C2HgN2O2 (Cmce): theory against experiment

### Density
| source | value | notes |
|---|---|---|
| HSE06+D3 | 4.204 g/cm³ | calculated |
| r²SCAN | 4.26 g/cm³ | calculated |
| r²SCAN+D3(BJ) | 4.502 g/cm³ | calculated |
| experiment | 4.42 g/cm³ | fulminate |

### Band gap
| source | value | notes |
|---|---|---|
| mBEEF | 4.10 eV | calculated |
| r²SCAN | 3.98 eV | calculated |
| evGW0@r²SCAN | 6.43 eV | calculated |
| vdW-DF3-opt2 | 3.65 eV | calculated |
| DFT-LDA | 3.50 eV | calculated |
| B1WC | 4.89 eV | calculated |
| vdW-DF-cx | 3.42 eV | calculated |
| HSE06+D3(BJ) | 4.98 eV | calculated |
| CAM-B3LYP | 7.99 eV | calculated |
| GLLB-SC | 6.14 eV | calculated |
| GW (G₀W₀@HSE06) | 6.47 eV | calculated |
| rev-vdW-DF2 | 3.56 eV | calculated |
| r²SCAN+D3(BJ) | 4.00 eV | calculated |
| HSE06+D3 | 5.04 eV | calculated |
| experiment | 4.4 eV | optical gap, optical measurement |

### Formation energy
| source | value | notes |
|---|---|---|
| rev-vdW-DF2 | 0.331 eV/atom | calculated |
| r²SCAN | 0.389 eV/atom | calculated |
| vdW-DF-cx | 0.375 eV/atom | calculated |
| r²SCAN+D3(BJ) | 0.35 eV/atom | calculated |
| experiment | 267.7 kJ/mol, or 0.3964 eV/atom | formation enthalpy |